{"formula": "BaCeGe2", "sg": "Cmcm", "xc": "r2SCAN", "remark": "doubtful", "formation enthalpy [eV atom⁻¹]": -0.75}
{"formula": "CsCoC4O4", "sg": "I-4", "case": "-1% biaxial strain in the (001) plane", "xc": "HSE06", "theoretical band gap Eg [eV]": 4.99}
{"formula": "V₃Ta₂Al", "sg": "P4/mmm", "xc": "r2SCAN", "average volume per atom [A^3/atom]": 15.2}
{"formula": "ZrMnPt₂", "sg": "Pmmm", "xc": "SevenNet-l3i5 (machine-learned potential)", "remark": "not the ground state", "compression modulus [GPa]": 182}
{"formula": "Co₇Au", "sg": "Fm3̄m", "xc": "revTPSS", "D(E) averaged from about 0.2 eV below to about 0.2 eV above EF [states/eV per atom]": 1.225, "DOS spin polarization near EF [%]": -78.26, "highest spin magnetic moment among all atomic sites [μ_B]": 1.756}
{"formula": "Hg₇S₂Te₅", "sg": "R3m", "case": "at 2 GPa", "xc": "HSE06", "theoretical band gap Eg [eV]": 0.00}
{"formula": "FeBiTe", "sg": "P2₁/c", "xc": "PET-OMat-S (machine-learned potential)", "compression modulus [GPa]": 89}
{"formula": "Fe6CSi2", "sg": "P-62m", "case": "no spin", "xc": "r2SCAN+rVV10", "theoretical band gap Eg [eV]": 0.00}
{"formula": "rock-salt InP", "sg": "Fm-3m", "case": "at 1 GPa", "xc": "vdW-DF3-opt2", "compression modulus [GPa]": 81, "experiment": "InP (6-coordinate, Fm-3m): bulk modulus = 130 GPa (high-pressure phase)"}
{"formula": "FeRu₃Al₁₂", "sg": "Amm2", "case": "-1.5% biaxial strain in the (001) plane", "xc": "PBEsol", "elastic strain energy [meV/atom]": 5.756, "average of the two in-plane principal stresses (tension taken as positive) [GPa]": -3.663}
{"formula": "HfSn₂GeO₈", "sg": "Cmmm", "xc": "MS2", "direction-averaged hole mass mh (harmonic mean) [m_0]": 1.657}
{"formula": "Cu₃AgTiTe₄", "sg": "I222", "case": "-0.8% biaxial strain in the (001) plane", "xc": "r2SCAN", "remark": "doubtful", "direction-averaged hole mass mh (harmonic mean) [m_0]": 1.015}
{"formula": "ZrGe2", "sg": "I4/mmm", "xc": "PBEsol", "D(E) averaged from about 0.2 eV below to about 0.2 eV above EF [states/eV per atom]": 0.989, "mean carrier speed at the Fermi energy [10⁵ m/s]": 3.897, "structural energy difference relative to the P6222 form [meV/atom]": 192.1}
{"formula": "CSn₄", "sg": "I4₁/amd", "xc": "r2SCAN", "average volume per atom [A^3/atom]": 26.7}
{"formula": "NaUO4", "sg": "R-3m", "xc": "HSE12s", "theoretical band gap Eg [eV]": 0.00}
{"formula": "Ga₂AlB₂P₅", "sg": "R3m", "case": "+2% uniaxial strain along [0001], other dimensions held", "xc": "r2SCAN", "direction-averaged hole mass mh (harmonic mean) [m_0]": 0.314, "elastic strain energy [meV/atom]": 5.312, "uniaxial stress (+ tensile, − compressive) [GPa]": 5.041}
{"formula": "Cu₂SnS₂Te", "sg": "Imm2", "xc": "r2SCAN", "formation enthalpy [eV atom⁻¹]": -0.33}
{"formula": "Hf₇Ni₆", "sg": "R3̄m", "xc": "SevenNet-l3i5 (machine-learned potential)", "G_VRH [GPa]": 22.00, "E_Hill [GPa]": 62.49, "second-order elastic constant C11 [GPa]": 196.2, "second-order elastic constant C12 [GPa]": 100.5, "second-order elastic constant C13 [GPa]": 92.67, "second-order elastic constant C33 [GPa]": 216.4}
{"formula": "Bi2CuAgO4", "sg": "P-6m2", "xc": "WC", "theoretical direct gap Eg,dir [eV]": 1.253}
{"formula": "Au₇Ni₃", "sg": "C2/m", "xc": "MACE-MPA-0 (machine-learned potential)", "remark": "without LO-TO splitting", "highest phonon wavenumber at q = 0 (without LO–TO splitting) [cm⁻¹]": 163}
{"formula": "Li2SnGeSe4", "sg": "Cm", "xc": "SevenNet-0 (machine-learned potential)", "remark": "doubtful: it relaxed to a cell whose proportions differ from the given one's by over 8%; without LO-TO splitting", "highest phonon wavenumber at q = 0 (without LO–TO splitting) [cm⁻¹]": 287}
{"formula": "C₆H₂₁AlN₃P", "sg": "Cc", "xc": "HSE06+D3(BJ)", "average volume per atom [A^3/atom]": 8.9}
{"formula": "stannite AZTS", "xc": "vdW-DF2", "theoretical band gap Eg [eV]": 0.00}
{"formula": "ZrNiGe", "sg": "P4/nmm", "case": "at 10 GPa", "xc": "r2SCAN", "volume change [%]": -5.563}
{"formula": "AsOF", "sg": "Cc", "xc": "TASK", "theoretical direct gap Eg,dir [eV]": 5.626}
{"formula": "CdHgZn₂S₄", "sg": "I4̄2m", "case": "+2% uniaxial strain along [001]", "xc": "HSE06", "mean lateral strain ε_lat [%]": -0.787}
{"formula": "γ-TiAl", "sg": "P4/mmm", "xc": "TPSS", "D(E) averaged from about 0.2 eV below to about 0.2 eV above EF [states/eV per atom]": 0.886, "mean carrier speed at the Fermi energy [10⁵ m/s]": 3.739}
{"formula": "tetradecafluoropentacene (C₂₂F₁₄)", "sg": "C2/m", "case": "at 4 GPa", "xc": "HSE06+D3", "remark": "without LO-TO splitting", "highest phonon wavenumber at q = 0 (without LO–TO splitting) [cm⁻¹]": 2380}
{"formula": "nickel trialuminide (NiAl₃)", "sg": "Pmmm", "case": "-2.4% biaxial strain in the (010) plane", "xc": "PBEsol+DMFT", "theoretical band gap Eg [eV]": 0.00, "experiment": "unstrained NiAl3 (Pnma): band gap = 0 eV (metallic, no gap)"}
{"formula": "SnZnSe₂", "sg": "P4/mmm", "xc": "PBEsol", "D(E) averaged from about 0.2 eV below to about 0.2 eV above EF [states/eV per atom]": 0.224, "mean carrier speed at the Fermi energy [10⁵ m/s]": 8.371}
{"formula": "Ba₄Zn₆AlTlSn₈", "sg": "I4̄2m", "xc": "r2SCAN", "average volume per atom [A^3/atom]": 26.6}
{"formula": "gray arsenic", "xc": "B3PW91", "theoretical band gap Eg [eV]": 0.00, "experiment": "As (Cmce): band gap = 0.29 eV (quoted from a scanning tunnelling study)"}